Ba2Sr4TiO8 (I4/mmm, No. 139); hybrid DFT (HSE06); theoretical band gap: 4.0 eV
SrPb5Te6 (C2/m, No. 12), (001) plane strained biaxially by +3%; DFT (r2SCAN); theoretical band gap: 1.2 eV
Pt2NiAgCo8 (P2/m, No. 10), uniaxial strain ∥ [010]: -1%; hybrid DFT (HSE06); theoretical band gap: 0.0 eV
WTa2Al8 (C2/m, No. 12); hybrid DFT (HSE06); theoretical band gap: 0.0 eV
L12 Pd3Sn (Pm-3m, No. 221), (001) plane strained biaxially by -1%; hybrid DFT (HSE06); theoretical band gap: 0.0 eV
Tl2PBi (I-42d, No. 122), +4.5% shear deformation between [001] and [110]; DFT-PBEsol; theoretical band gap: 0.0 eV
CuRhSnSe4 (Imma, No. 74); PBE0; theoretical band gap: 1.6 eV
anticotunnite Li2O, (100)-plane biaxial strain: +3%, cell clamped out of plane; DFT (LDA); theoretical band gap: 5.1 eV [expt.: unstrained Li2O (Fm-3m): band gap = 8.0 eV (single crystal)]
Zr2Ti2Hg (Cmmm, No. 65); SOGGA; theoretical band gap: 0.0 eV
TiIrCoAl (F-43m, No. 216); optPBE-vdW; theoretical band gap: 0.0 eV
SrZnSi (P-6m2, No. 187), same cell size and shape as LaZnSi; hybrid DFT (HSE06); theoretical band gap: 0.0 eV
51R-SiC (R3m, No. 160); DFT (LDA); theoretical band gap: 2.0 eV [expt.: SiC (4H, P63mc): band gap = 3.27 eV]
Au5Ag (P-62m, No. 189); DFT (LDA); theoretical band gap: 0.0 eV
BaZnCdGa2 (Imm2, No. 44), same cell size and shape as BaZnInGa2; HSE12s; theoretical band gap: 0.0 eV
Mg4S2I3Br (Cm); HISS; theoretical band gap: 3.8 eV
Hf4ZrSe5Te5 (P3m1); hybrid DFT (HSE06); theoretical band gap: 0.0 eV
Ag13In3 (Amm2, No. 38), uniaxial strain ∥ [100]: +1%; HISS; theoretical band gap: 0.0 eV
SrTa2O6 (C2/m, No. 12), (100) plane strained biaxially by +1.5%; PBE0; theoretical band gap: 6.4 eV [expt.: unstrained SrTa2O6 (Pnma): band gap = 4.4 eV (powder, diffuse-reflection absorption spectroscopy)]
La3AsS3 (P21/m, No. 11), uniaxial strain ∥ [001]: -0.8%; DFT (r2SCAN); theoretical band gap: 0.6 eV
HfZrTiVS8 (P2/m); r2SCAN+rVV10; theoretical band gap: 0.0 eV
rutile TiO2; HSE03; theoretical band gap: 3.1 eV [expt.: band gap = 3.0 eV (rutile, direct)]
Sr2Cu2O5 (Pbam, No. 55), -3% uniaxial deformation along [001], cell otherwise fixed; hybrid DFT (HSE06) (remark: doubtful); theoretical band gap: 0.8 eV
AlBrI2 (P-1, No. 2), at p = 4 GPa; DFT (LDA); theoretical band gap: 2.4 eV
Ge2SiN4 (I-42d, No. 122), uniaxial strain ∥ [001]: +1%; GW (G0W0 from r2SCAN); theoretical band gap: 4.6 eV